{"formula": "NbTa2HfO8", "sg": "Imm2, No. 44", "xc": "MACE-MPA-0 (machine-learned potential)", "remark": "without LO-TO splitting", "maximum zone-center phonon frequency (no LO-TO splitting) [cm-1]": 671}
{"formula": "ZnHgSSe", "sg": "R3m, No. 160", "case": "-3.6% [0001] uniaxial strain", "xc": "PBEsol", "remark": "without LO-TO splitting", "maximum zone-center phonon frequency (no LO-TO splitting) [cm-1]": 277}
{"formula": "BaS2 (barium disulfide)", "sg": "C2/c, No. 15", "case": "strained +6.75% in shear between [100] and [010]", "xc": "AM05", "remark": "without LO-TO splitting", "maximum zone-center phonon frequency (no LO-TO splitting) [cm-1]": 472, "experiment": "BaS2 (C2/c): highest zone-centre phonon 474 cm⁻¹ (nanostructure, Raman)"}
{"formula": "glaserite-type NaK3Se2O8", "case": "-3% [1-100] uniaxial strain", "xc": "PBEsol", "remark": "without LO-TO splitting", "maximum zone-center phonon frequency (no LO-TO splitting) [cm-1]": 905}